Sb₂S₃ (antimony(III) sulfide) (C2/m), free-standing 2D crystal, 1-layer slab / HSE06@PBE / calculated energy gap 1.94 eV [expt.: bulk Sb2S3 (Pnma): band gap = 1.7 eV (0 K)]
Li₂Mg₂AsP (P4̄m2) / HSE06@PBE / calculated energy gap 1.94 eV
CdHgZnS₃ (P3m1), (112̄0) facet, 6.1 Å thick film / HSE06@PBE / calculated energy gap 2.46 eV
Hf₂CN (Pmmn), (010) facet, 9.2 Å thick film / PW91 / calculated energy gap 0.00 eV
MgZn₂Cd₃O₆ (Cm) / HSE06@PBE / calculated energy gap 2.01 eV
ZrTiTe4 (P2/m), sheet, 1 layer / DFT-LDA / calculated energy gap 0.00 eV
Sc₂S₂Se (I4̄m2), (100) facet, 5.7 Å thick film / r²SCAN+D3(BJ) (remark: doubtful: the gap is so narrow that the bands may be crossed or inverted) / calculated energy gap 0.06 eV
Sc₆Se₃Te₂S₄, free-standing 2D crystal / GLLB-SC / calculated energy gap 2.37 eV
CuPt-ordered GaAlAs₂ (R3m), (112̄0) facet, 12.0 Å thick film / HSE06@PBE / calculated energy gap 1.55 eV
LiZnSb (lithium zinc antimonide) (P6₃mc), (112̄0) facet, 4.3 Å thick film / HSE06@PBE / calculated energy gap 1.39 eV
ScTaO₄ (scandium orthotantalate) (Pc) / GW (G₀W₀@PBE) / calculated energy gap 4.43 eV
AlTaO₄ (aluminium tantalate) (I4̄m2), (100) facet, 3.8 Å thick film / HSE06@PBE / calculated energy gap 6.16 eV
L11 NiCu, (101̄0) facet, 3.6 Å thick film / optB88-vdW / calculated energy gap 0.00 eV
auricupride (AuCu₃) / GGA-PBE / calculated energy gap 0.00 eV [expt.: band gap = 0 eV (a metal, no gap)]
InSe (R3m) / PBE+D3 / calculated energy gap 0.31 eV [expt.: band gap = 1.25 eV (γ, single crystal, 298 K, PL peak energy, exfoliated multilayer flake about 20 nm thick, photoluminescence)]
wurtzite InP (P63mc), (11-20) surface, 4.2 Å film / r²SCAN / calculated energy gap 2.29 eV [expt.: InP (P63mc): band gap = 1.42 eV (nanostructure, 300 K, photoluminescence)]
InS (indium(II) sulfide) (R3m) / r²SCAN+D3(BJ) / calculated energy gap 1.13 eV [expt.: InS (orthorhombic, Pnnm): band gap = 2.11 eV (single crystal, 10 K, optical absorption)]
CoNi₂Si₆ (Immm) / r²SCAN+rVV10 / calculated energy gap 0.00 eV
ScF3 (Pm-3m) / r²SCAN0 / calculated energy gap 10.02 eV
SnPtS2Se2 (C2/m) / r²SCAN / calculated energy gap 0.00 eV
Hf2TiSiO8 (I-4m2) / HSE03 / calculated energy gap 5.11 eV
Pd₂SnGe (Pmn2₁) / GGA-PBEsol / calculated energy gap 0.00 eV
Zn₅S₃Se₂ (C2) / DFT-LDA / calculated energy gap 1.57 eV
diamond cubic elemental tin, (110) facet, 9.4 Å film with H-terminated surfaces / GGA-PBE / calculated energy gap 0.27 eV [expt.: bulk Sn (α, Fd-3m): band gap = 0.0 eV (0 K)]
MoGaSi (P3₂12), (0001) facet, 8.8 Å thick film / GGA-PBE / calculated energy gap 0.00 eV
PdAu, (001) film, about 12 Å thick ({111} on the underlying cubic axes) / revPBE / calculated energy gap 0.00 eV
KCaCO₃F (P6̄m2), (112̄0) facet, 12.9 Å thick film / HSE / calculated energy gap 5.51 eV
4H-carborundum (P6₃mc), (101̄0) facet, 10.7 Å film with H-terminated surfaces / HSE / calculated energy gap 3.62 eV [expt.: bulk SiC (4H, P63mc): band gap = 3.26 eV (indirect)]
In2PAs (P213) / PBE+D3 / calculated energy gap 0.00 eV
SiGe3 (R3m), (11-20) surface, 4.0 Å film, hydrogen-capped / HSE06@PBE / calculated energy gap 2.65 eV
WN (tungsten mononitride) (P6₃mc), (101̄0) facet, 7.6 Å thick film / r²SCAN / calculated energy gap 0.00 eV
HfSiC2 (P3m1) / GGA-PBE / calculated energy gap 1.22 eV